According to rVV10, monoclinic NbVSe4 [Pm] has a net magnetic moment of 0.3 μB/atom.

At the PBEsol level, rock-salt mercury oxide [Fm-3m] (initially I4/mmm) shows a density of 12.65 g/cm³, a mean distance to the nearest neighbour of 2.423 Å, a lattice constant a of 4.845 Å and a shortest distance from Hg to another atom of 2.423 Å. Measurements on HgO (Pnma) find a density of 11.14 g/cm³ (293 K, red form).

According to OFR2, tetragonal U2RhTl8 [P4/mmm] has a net magnetic moment of 0.4 μB/atom.

At the BLYP level, double perovskite Cs2NaYBr6 (+0.8% isotropic strain within the (001) plane) shows a volume of 39 Å³/atom. Measurements on unstrained Cs2NaYBr6 (Fm-3m) find a volume of 36.12 Å³/atom (diffraction).